Computed values

Formula & Symmetry & Case & Functional & Remark & Result & expt. \\
\hline
PbSnTi2O6 & #123 & - & DFT (PBEsol) & - & hole effective mass (harmonic mean over directions) 0.386 m_e; shear modulus (VRH average) 95.61 GPa; modulus of elasticity (Hill average) 245.8 GPa; elastic modulus C11 318.5 GPa; elastic modulus C12 127.3 GPa & - \\
Fe2AsBr & #187 & - & DFT (PBEsol) & - & enthalpy of formation 0.07 eV atom⁻¹ & - \\
ordered In0.25Al0.75As & #115 & - & GFN1-xTB (tight binding) & without LO-TO splitting & highest phonon wavenumber at q = 0 (without LO–TO splitting) 354 1/cm & - \\
MgCoO2 & #156 & - & rigid-ion Morse (force field) & not the ground state & K_0 117 GPa & - \\
hexagonal LiO & P63/mmc & +1% uniaxial strain along [11-20] & DFT (PBE) & - & effective mass of electrons 0.92 m_e & - \\
platinum dialuminide & #139 & -3% (001) biaxial strain, out-of-plane dimension fixed & PW91 & - & minimum optical phonon frequency ω_min at the Γ point (imaginary modes negative) 192.6 1/cm & - \\
CaPd5 & #191 & - & DFT (LDA) & - & average DOS within approximately ±0.2 eV of the Fermi level 0.833 states/eV per atom & - \\
Ca2LaTaO6 & #25 & - & SevenNet-0 (machine-learned potential) & without LO-TO splitting & highest phonon wavenumber at q = 0 (without LO–TO splitting) 799 1/cm & - \\
AlB5Sb6 & #187 & - & PBE+D3(BJ) & doubtful & average DOS within approximately ±0.4 eV of the Fermi level 0.278 states/eV per atom & - \\
CaLi9Co2 & #191 & - & DFT (PBEsol) & - & average DOS within approximately ±0.4 eV of the Fermi level 0.741 states/eV per atom; spin polarisation of the electronic states near the Fermi level -37.61 %; max. atomic spin moment m_s 1.322 μB & - \\
CoZnO2 & #156 & biaxial ε_∥ = -2%, (0001) plane & DFT (LDA) & not the ground state & average Fermi velocity 1.505 10⁵ m/s; spin polarisation of the electronic states near the Fermi level -40.52 %; max. atomic spin moment m_s 2.125 μB; E_strain 6.285 meV/atom; mean in-plane normal stress in the tension-positive convention -4.430 GPa & - \\
ScZrRu3Ni3 & #115 & ε_[110] = +1.6%, uniaxial & DFT (PBEsol) & - & volume per atom 13.7 A^3/atom & - \\
AlGaHfMoO8 & Cm & - & DFT (PBEsol) & doubtful & hole effective mass (harmonic mean over directions) 6.127 m_e & - \\
perovskite-type Mn4C & - & - & PET-OMat-S (machine-learned potential) & - & K_0 226 GPa & - \\
Ca2Bi2Se5 & #164 & - & LDA (VWN) & - & effective mass of electrons 0.18 m_e & - \\
V2SnGe & Pmmm & - & PET-OMat-S (machine-learned potential) & - & volume per atom 16.4 A^3/atom & - \\
Ta2VC3 & #174 & - & PET-OMat-S (machine-learned potential) & - & elastic modulus C44 117.1 GPa & - \\
K8SeS3 & Pm-3m & - & PET-OMat-S (machine-learned potential) & without LO-TO splitting & highest phonon wavenumber at q = 0 (without LO–TO splitting) 166 1/cm & - \\
Ba2NbPbO6 & Amm2 & - & MACE-MPA-0 (machine-learned potential) & - & volume per atom 16.9 A^3/atom & - \\
cubic perovskite BaMoO3 & - & at a pressure of 5 GPa & WC & - & calculated band gap 0.00 eV & - \\
CoAuSi4 & #166 & biaxial ε_∥ = -0.8%, (10-10) plane & vdW-DF & - & calculated band gap 0.00 eV & - \\
NbTaN2 & Pmm2 & - & DFT (r2SCAN) & - & relative energy taking the P-6m2 atomic ordering with 25% unlike-species pairs as zero -0.996 meV/atom & - \\
PbSi11 & #156 & - & DFT (LDA) & - & enthalpy of formation 0.11 eV atom⁻¹ & - \\
rock-salt aluminum phosphide & - & - & RPBE & - & K_0 99 GPa & AlP (F-43m): bulk modulus = 95 GPa \\
Zn4SnSiO8 & #82 & biaxial ε_∥ = -0.5%, (110) plane & DFT (PBEsol) & - & calculated smallest direct gap 1.793 eV & - \\
Co3Fe2Ni5 & #123 & - & WC & - & net magnetization 1.44 Bohr magnetons per atom & - \\
zinc-blende InAs & F-43m & +2.25% shear strain between [001] and [110] & PET-OMat-S (machine-learned potential) & without LO-TO splitting & highest phonon wavenumber at q = 0 (without LO–TO splitting) 200 1/cm & unstrained InAs (F-43m): highest zone-centre phonon = 215 cm⁻¹ (polycrystal, far-infrared reflectivity) \\
Li2SrGeS4 & #121 & - & PBE+D3 & - & volume per atom 21.0 A^3/atom & volume = 20.73 Å³/atom (293 K, diffraction) \\
Ti2NbVN4 & #47 & - & DFT (r2SCAN) & - & volume per atom 9.6 A^3/atom & - \\
ordered Zr0.5Ti0.5N & #123 & - & optB88-vdW & - & K_0 256 GPa & - \\
RuNi3Si8 & #123 & - & WC & - & average DOS within approximately ±0.4 eV of the Fermi level 0.258 states/eV per atom & - \\
zirconium diselenide & #164 & - & PBE+D3(BJ) & - & crystallographic density D_x 5.700 g/cm3; mean nearest-neighbour distance 2.682 Å; unit cell dimension a 3.732 Å; unit-cell edge length c 6.018 Å; average Zr-site bond length (6 nearest neighbors) 2.682 Å & density = 5.47 g/cm³, a = 3.76, c = 6.15 Å (C6, 298 K, Zr-rich Zr1+xSe2) \\